Crystal, Space group, System, Method, Remark, Maximum zone-center phonon frequency (no LO-TO splitting) [cm^-1], expt.
Ga2AlBP4, P3m1, -, PET-MAD-S 1.6 (machine-learned potential), without LO-TO splitting, 695, -
calcium difluoride, #225, "biaxial ε∥ = +2%, (110) plane", PBEsol, without LO-TO splitting, 316, "unstrained CaF2 (fluorite, Fm-3m): highest zone-centre phonon = 323 cm⁻¹ (single crystal, 300 K, Raman spectroscopy)"
W4TaAl, #65, -, PBEsol, without LO-TO splitting, 309, -
In5N4P, #160, uniaxially strained by -0.75% along [0001], PBEsol, without LO-TO splitting, 559, -